{"compound": "Y2Sc3InN6", "space_group": "C2/m", "method": "r2SCAN", "mean nearest-neighbour (NN) distance of scandium for a coordination number of 6 [Å]": 2.289}
{"compound": "TiMoN2", "space_group": "P-3m1", "method": "PBE", "remark": "doubtful: it includes the strain energy of another functional's geometry", "formation energy from the elements [eV atom⁻¹]": -0.98}
{"compound": "cubic IrSn2", "space_group": "Fm-3m", "method": "LDA", "remark": "doubtful: it includes the strain energy of another functional's geometry", "formation energy from the elements [eV atom⁻¹]": -0.21}
{"compound": "D023 ZrAl3", "space_group": "I4/mmm", "system": "neutral Zr vacancy, 40-atom cell", "method": "rev-vdW-DF2", "density of states within about 0.4 eV of the Fermi energy [states/eV per atom]": 0.290}
{"compound": "(110)-oriented Si surface", "system": "17.4 Å film, hydrogen-capped", "method": "HSE06", "VBM depth below vacuum [eV]": 5.05}
{"compound": "MgZnSiO4", "space_group": "Imma", "system": "In substituting for Si, 1 in 8", "method": "PET-OMat-S (machine-learned potential)", "substitution energy E_sub [eV]": 3.54}
{"compound": "(010)-oriented monoclinic Pt2GeSi surface", "space_group": "P2_1/m", "system": "7.3 Å film", "method": "PBE", "electron work function [eV]": 4.73}
{"compound": "monoclinic Y2AlSi2", "space_group": "C2/m", "method": "r2SCAN", "density of states within about 0.4 eV of the Fermi energy [states/eV per atom]": 0.395}
{"compound": "(11-20)-oriented trigonal InGaAsP surface", "space_group": "P3m1", "system": "4.1 Å film", "method": "PBE", "theoretical lowest direct bandgap [eV]": 1.926}
{"compound": "tetragonal BaSrZrTiO6", "space_group": "I-4", "method": "rigid-ion Morse (force field)", "remark": "doubtful", "bulk elastic modulus [GPa]": 171}
{"compound": "TiGeSi2O8", "space_group": "C2", "method": "PBEsol", "average ε_∞": 2.653, "isotropically averaged refractive index n(λ → ∞)": 1.629}
{"compound": "(110)-oriented orthorhombic FeCo2Pt surface", "space_group": "Pmmm", "system": "6.3 Å film", "method": "r2SCAN", "remark": "doubtful: it includes the strain energy of another functional's geometry", "surface energy per unit area [J m⁻²]": 1.93}
{"compound": "α-SnO", "system": "isolated sheet, 2 layers", "method": "PBE+D3(BJ)", "VBM depth below vacuum [eV]": 4.53, "observed": "SnO (P4/nmm): ionisation energy = 4.65 eV (film, p-type, measured in air, photoelectron spectroscopy in air)"}
{"compound": "3R-NbSe2", "space_group": "R3m", "system": "sheet, 4 layers", "method": "PBEsol", "electron work function [eV]": 5.60, "observed": "NbSe2 (P63/mmc): work function = 5.9 eV"}
{"compound": "(110)-oriented tetragonal Sc3Al2N5 surface", "space_group": "I4/mmm", "system": "6.5 Å film", "method": "PBEsol", "VBM depth below vacuum [eV]": 3.65}
{"compound": "monoclinic HfPtS4", "space_group": "P2/m", "system": "isolated sheet, 1 layer", "method": "HSE06@PBE", "remark": "doubtful: the cell's symmetry or starting geometry may have kept it from a lower structure", "theoretical lowest direct bandgap [eV]": 2.033}
{"compound": "orthorhombic InLiO", "space_group": "Cmmm", "system": "Pb atom occupying an In lattice site, under -0.8% of biaxial strain in the (110) plane (on the ordered crystal's own axes), 1 in 8", "method": "LDA", "substitution energy E_sub [eV]": 0.39}
{"compound": "monoclinic YTaO4", "space_group": "P2_1", "method": "HSE06@PBE", "theoretical bandgap energy [eV]": 5.02, "observed": "YTaO4 (phase not stated): optical gap = 5.1 eV (absorbance spectrum)"}
{"compound": "GeCrTe3", "system": "Sb atom occupying a Ge lattice site in a sheet, 1 in 6", "method": "LAK", "theoretical max. energy gap near E_F [eV]": 0.301, "theoretical HOMO-LUMO gap [eV]": 0.301}
{"compound": "(010)-oriented orthorhombic ScAlN2 surface", "space_group": "Pmmn", "system": "4.4 Å film", "method": "LDA", "remark": "doubtful: it includes the strain energy of another functional's geometry", "surface energy per unit area [J m⁻²]": 1.35}
{"compound": "AuGa", "system": "(001) slab, about 13 Å thick, with Sn for the outermost Ga", "method": "RPBE", "density of states within about 0.2 eV of the Fermi energy [states/eV per atom]": 0.485}
{"compound": "(001)-oriented orthorhombic Sc2AlAs3 surface", "space_group": "Immm", "system": "11.5 Å film", "method": "PBE", "remark": "doubtful", "density of states within about 0.2 eV of the Fermi energy [states/eV per atom]": 0.101}
{"compound": "rhombohedral GaAlO3", "space_group": "R3", "system": "neutral O interstitial, 40-atom cell, from the pure elements", "method": "LDA", "remark": "doubtful: it includes the strain energy of another functional's geometry", "formation energy [eV]": 1.66}
{"compound": "rhombohedral InAlO3", "space_group": "R3c", "system": "neutral H interstitial defect, 40-atom cell", "method": "PBE", "displacement d_max of the most displaced host atom [Å]": 0.153}